Computed values

r2SCAN gives RuSc2P (#38) (remark: metallic, and in good metals electrons carry most of the heat) a bulk over shear modulus of 2.60, a longitudinal sound speed of 5.88 km/s, a transverse sound speed of 2.97 km/s, a mean sound speed of 3.32 km/s, a Debye temperature of 381 K and a minimum lattice thermal conductivity of 0.97 W/(m K).

r2SCAN gives Ag7MgF12 (R-3) (remark: metallic, and in good metals electrons carry most of the heat) a bulk over shear modulus of 2.79, a longitudinal sound speed of 2.83 km/s, a transverse sound speed of 1.39 km/s, a mean sound speed of 1.56 km/s, a Debye temperature of 171 K and a minimum lattice thermal conductivity of 0.42 W/(m K).

r2SCAN predicts that delta-UO3 has a bulk over shear modulus of 2.46, a longitudinal sound speed of 6.11 km/s, a transverse sound speed of 3.14 km/s, a mean sound speed of 3.51 km/s, a Debye temperature of 401 K and a minimum lattice thermal conductivity of 1.0 W/(m K).

r2SCAN gives Mg7Sc3 (#12) (remark: metallic, and in good metals electrons carry most of the heat) a bulk over shear modulus of 1.78, a longitudinal sound speed of 6.05 km/s, a transverse sound speed of 3.43 km/s, a mean sound speed of 3.81 km/s, a Debye temperature of 400 K and a minimum lattice thermal conductivity of 0.89 W/(m K).

r2SCAN gives MnNi2Se4 (#12) (remark: metallic, and in good metals electrons carry most of the heat) a bulk over shear modulus of 2.14, a longitudinal sound speed of 4.10 km/s, a transverse sound speed of 2.20 km/s, a mean sound speed of 2.46 km/s, a Debye temperature of 278 K and a minimum lattice thermal conductivity of 0.68 W/(m K).

r2SCAN predicts that Ce3NaGeS7 (#173) has a bulk over shear modulus of 1.87, a longitudinal sound speed of 4.90 km/s, a transverse sound speed of 2.74 km/s, a mean sound speed of 3.05 km/s, a Debye temperature of 321 K and a minimum lattice thermal conductivity of 0.72 W/(m K).

r2SCAN predicts that In3Sr2Ge2 (#12) (remark: metallic, and in good metals electrons carry most of the heat) has a bulk over shear modulus of 2.09, a longitudinal sound speed of 3.41 km/s, a transverse sound speed of 1.84 km/s, a mean sound speed of 2.06 km/s, a Debye temperature of 204 K and a minimum lattice thermal conductivity of 0.44 W/(m K).

r2SCAN+rVV10 gives SnTiS4 (#10) a bulk over shear modulus of 1.64, a longitudinal sound speed of 4.19 km/s, a transverse sound speed of 2.43 km/s, a mean sound speed of 2.70 km/s, a Debye temperature of 289 K and a minimum lattice thermal conductivity of 0.65 W/(m K).

r2SCAN predicts that CaCrMnC2 (I-4m2) (remark: metallic, and in good metals electrons carry most of the heat) has a bulk over shear modulus of 2.15, a longitudinal sound speed of 6.25 km/s, a transverse sound speed of 3.35 km/s, a mean sound speed of 3.74 km/s, a Debye temperature of 474 K and a minimum lattice thermal conductivity of 1.3 W/(m K).

r2SCAN predicts that Al4Y5 (#14) (remark: metallic, and in good metals electrons carry most of the heat) has a bulk over shear modulus of 2.11, a longitudinal sound speed of 5.00 km/s, a transverse sound speed of 2.69 km/s, a mean sound speed of 3.01 km/s, a Debye temperature of 300 K and a minimum lattice thermal conductivity of 0.65 W/(m K).

r2SCAN predicts that SnCu2S2 (#6) has a bulk over shear modulus of 3.12, a longitudinal sound speed of 3.35 km/s, a transverse sound speed of 1.59 km/s, a mean sound speed of 1.79 km/s, a Debye temperature of 196 K and a minimum lattice thermal conductivity of 0.49 W/(m K).

r2SCAN+U predicts that monoclinic Mo5UO16 has a bulk over shear modulus of 2.00, a longitudinal sound speed of 6.15 km/s, a transverse sound speed of 3.36 km/s, a mean sound speed of 3.75 km/s, a Debye temperature of 471 K and a minimum lattice thermal conductivity of 1.3 W/(m K).

r2SCAN predicts that Ca3Ag3SbAs2 (P-62m) has a bulk over shear modulus of 1.67, a longitudinal sound speed of 4.41 km/s, a transverse sound speed of 2.55 km/s, a mean sound speed of 2.83 km/s, a Debye temperature of 298 K and a minimum lattice thermal conductivity of 0.66 W/(m K).

r2SCAN predicts that Ga3ZnCa (#107) (remark: metallic, and in good metals electrons carry most of the heat) has a bulk over shear modulus of 1.54, a longitudinal sound speed of 4.67 km/s, a transverse sound speed of 2.75 km/s, a mean sound speed of 3.05 km/s, a Debye temperature of 340 K and a minimum lattice thermal conductivity of 0.79 W/(m K).

r2SCAN predicts that Ga2Pd9Sc (#123) (remark: metallic, and in good metals electrons carry most of the heat) has a bulk over shear modulus of 3.41, a longitudinal sound speed of 4.74 km/s, a transverse sound speed of 2.18 km/s, a mean sound speed of 2.45 km/s, a Debye temperature of 296 K and a minimum lattice thermal conductivity of 0.83 W/(m K).

r2SCAN gives mu-Fe7Ta6 (remark: metallic, and in good metals electrons carry most of the heat) a bulk over shear modulus of 1.88, a longitudinal sound speed of 4.99 km/s, a transverse sound speed of 2.79 km/s, a mean sound speed of 3.10 km/s, a Debye temperature of 381 K and a minimum lattice thermal conductivity of 1.0 W/(m K).

r2SCAN gives Pt4SrBa8 (#12) (remark: metallic, and in good metals electrons carry most of the heat) a bulk over shear modulus of 2.20, a longitudinal sound speed of 2.35 km/s, a transverse sound speed of 1.25 km/s, a mean sound speed of 1.40 km/s, a Debye temperature of 116 K and a minimum lattice thermal conductivity of 0.21 W/(m K).

r2SCAN predicts that Cr5C2 (C2/c) (remark: metallic, and in good metals electrons carry most of the heat) has a bulk over shear modulus of 1.25, a longitudinal sound speed of 7.10 km/s, a transverse sound speed of 4.41 km/s, a mean sound speed of 4.86 km/s, a Debye temperature of 679 K and a minimum lattice thermal conductivity of 2.0 W/(m K).

r2SCAN gives BiNa3O4 (#13) a bulk over shear modulus of 1.52, a longitudinal sound speed of 4.85 km/s, a transverse sound speed of 2.87 km/s, a mean sound speed of 3.18 km/s, a Debye temperature of 403 K and a minimum lattice thermal conductivity of 1.1 W/(m K).

r2SCAN+U predicts that NbVO4 (C2/c) has a bulk over shear modulus of 4.23, a longitudinal sound speed of 6.51 km/s, a transverse sound speed of 2.76 km/s, a mean sound speed of 3.12 km/s, a Debye temperature of 428 K and a minimum lattice thermal conductivity of 1.4 W/(m K).

r2SCAN+rVV10 gives YCa2Se3 (#164) (remark: metallic, and in good metals electrons carry most of the heat) a bulk over shear modulus of 1.52, a longitudinal sound speed of 5.15 km/s, a transverse sound speed of 3.05 km/s, a mean sound speed of 3.38 km/s, a Debye temperature of 345 K and a minimum lattice thermal conductivity of 0.74 W/(m K).

r2SCAN predicts that InAg2Y2 (#127) (remark: metallic, and in good metals electrons carry most of the heat) has a bulk over shear modulus of 2.58, a longitudinal sound speed of 3.96 km/s, a transverse sound speed of 2.00 km/s, a mean sound speed of 2.24 km/s, a Debye temperature of 232 K and a minimum lattice thermal conductivity of 0.53 W/(m K).

r2SCAN predicts that CuAuO2 (R-3m) (remark: metallic, and in good metals electrons carry most of the heat) has a bulk over shear modulus of 3.31, a longitudinal sound speed of 4.82 km/s, a transverse sound speed of 2.24 km/s, a mean sound speed of 2.52 km/s, a Debye temperature of 330 K and a minimum lattice thermal conductivity of 1.0 W/(m K).

r2SCAN predicts that Zr4VGa3 (I4/mcm) (remark: metallic, and in good metals electrons carry most of the heat) has a bulk over shear modulus of 1.87, a longitudinal sound speed of 5.31 km/s, a transverse sound speed of 2.97 km/s, a mean sound speed of 3.30 km/s, a Debye temperature of 369 K and a minimum lattice thermal conductivity of 0.88 W/(m K).

r2SCAN predicts that Ag2Pd2Ca7 (#44) (remark: metallic, and in good metals electrons carry most of the heat) has a bulk over shear modulus of 2.51, a longitudinal sound speed of 3.77 km/s, a transverse sound speed of 1.92 km/s, a mean sound speed of 2.15 km/s, a Debye temperature of 209 K and a minimum lattice thermal conductivity of 0.45 W/(m K).

r2SCAN predicts that PbPdCa (#62) (remark: metallic, and in good metals electrons carry most of the heat) has a bulk over shear modulus of 3.24, a longitudinal sound speed of 3.34 km/s, a transverse sound speed of 1.56 km/s, a mean sound speed of 1.76 km/s, a Debye temperature of 182 K and a minimum lattice thermal conductivity of 0.43 W/(m K).

r2SCAN gives PtLaSi (#109) (remark: metallic, and in good metals electrons carry most of the heat) a bulk over shear modulus of 2.92, a longitudinal sound speed of 4.31 km/s, a transverse sound speed of 2.09 km/s, a mean sound speed of 2.35 km/s, a Debye temperature of 248 K and a minimum lattice thermal conductivity of 0.60 W/(m K). Measurements on it find a Debye temperature of 245 K (polycrystal, calorimetric, T^3 term of low-temperature heat capacity).

r2SCAN gives Pt2Pd2Ca2P3 (#119) (remark: metallic, and in good metals electrons carry most of the heat) a bulk over shear modulus of 2.92, a longitudinal sound speed of 4.80 km/s, a transverse sound speed of 2.33 km/s, a mean sound speed of 2.62 km/s, a Debye temperature of 298 K and a minimum lattice thermal conductivity of 0.77 W/(m K).

r2SCAN gives GeSi (P21) a bulk over shear modulus of 1.34, a longitudinal sound speed of 6.56 km/s, a transverse sound speed of 4.01 km/s, a mean sound speed of 4.43 km/s, a Debye temperature of 475 K and a minimum lattice thermal conductivity of 1.1 W/(m K).

r2SCAN+rVV10 gives spinel CdHo2S4 a bulk over shear modulus of 3.03, a longitudinal sound speed of 4.37 km/s, a transverse sound speed of 2.09 km/s, a mean sound speed of 2.35 km/s, a Debye temperature of 240 K and a minimum lattice thermal conductivity of 0.56 W/(m K).

r2SCAN gives full-Heusler AlMnCo2 (remark: metallic, and in good metals electrons carry most of the heat) a bulk over shear modulus of 1.67, a longitudinal sound speed of 6.97 km/s, a transverse sound speed of 4.02 km/s, a mean sound speed of 4.47 km/s, a Debye temperature of 592 K and a minimum lattice thermal conductivity of 1.7 W/(m K).

r2SCAN gives Zn7Ni5La (#44) (remark: metallic, and in good metals electrons carry most of the heat) a bulk over shear modulus of 2.79, a longitudinal sound speed of 4.73 km/s, a transverse sound speed of 2.33 km/s, a mean sound speed of 2.61 km/s, a Debye temperature of 324 K and a minimum lattice thermal conductivity of 0.90 W/(m K).